Calculated properties

compound & space group & case & method & remark & result & observed \\
\hline
τ-manganese aluminum & - & - & HSE06 & - & mean density of states in a window of roughly ±0.4 eV centred on EF 0.364 states/eV per atom; spin polarization P close to the Fermi level -44.99 %; maximum spin magnetic moment on a single atom 3.906 μ_B & MnAl (τ, P4/mmm): ordered moment 1.94 μB (for Mn) \\
Pd1 Sc2 Zr1 & P4/mmm & neutral Pd-on-Zr antisite defect, 32-atom supercell & r2SCAN & - & mean density of states in a window of roughly ±0.4 eV centred on EF 0.972 states/eV per atom & - \\
ordered Mg0.5Cd0.5S & Pmc2_1 & neutral Mg-on-Cd antisite defect, 32-atom supercell & HSE06 & - & average outward displacement of the defect's nearest neighbors -0.080 Å; displacement d_max of the most displaced host atom 0.087 Å & - \\
Ga1 Mn1 Sn1 & I4/mmm & - & PET-OMat-S (machine-learned potential) & - & mean atomic volume 18 Å³ per atom & - \\
Co8 Mg3 Nb1 & P3m1 & Cd-on-Mg substitution (next to 12 Co, 3 Mg and 1 Nb), 1 of 9 replaced & r2SCAN+rVV10 & doubtful: it includes the strain energy of another functional's geometry & ΔE_sub 0.3 eV & - \\
Ni5 Pd3 & R-3m & - & r2SCAN & - & mean density of states in a window of roughly ±0.4 eV centred on EF 0.903 states/eV per atom; spin polarization P close to the Fermi level -63.83 %; maximum spin magnetic moment on a single atom 0.945 μ_B & - \\
(100)-oriented As1 Ga1 In2 P2 surface & I-4m2 & 8.2 Å thick layer & HSEsol & - & computed band gap 1.6 eV & - \\
osmium tetrachloride & Cmmm & Sb-on-Os substitution, 1 of 6 replaced & HSE06+D3(BJ) & doubtful: it includes the strain energy of another functional's geometry & ΔE_sub -0.8 eV & - \\
B11 TiAu & - & Ag-on-Au substitution, 12.5% Ag doping & r2SCAN & - & a 3.316 Å; c 6.118 Å; average nearest-neighbor distance at the 14-coordinate dopant site 2.991 Å; lattice volume change on a per-atom basis -0.048 % & - \\
BiTaO4 & Cm & (010) surface, 3.9 Å film & TM & - & computed band gap 3.4 eV & bulk BiTaO4 (P-1): band gap 2.77 eV (powder, UV-visible diffuse reflectance) \\
(10-10)-oriented Ge1 Ni1 Zr1 surface & P6_3mc & 10.6 Å thick layer & MGGAC & - & electron work function 4.9 eV & - \\
ordered SnNi2Se0.5S2.5 & Cm & - & SevenNet-l3i5 (machine-learned potential) & doubtful: it relaxed to a cell whose proportions differ from the given one's by over 8% & polycrystalline shear modulus in the Voigt-Reuss-Hill approximation 19.96 GPa; VRH-averaged elastic modulus E 52.29 GPa; highest phonon frequency at q = 0 for the cell used in the calculation 329.8 cm^-1; excess enthalpy over a mechanical mixture of P-3m1 SnNi2Se3 and P-3m1 SnNi2S3 -6.297 meV per atom; Poisson's ratio (Voigt–Reuss–Hill average) 0.310; longitudinal wave velocity of the polycrystalline aggregate 3.731 km/s & - \\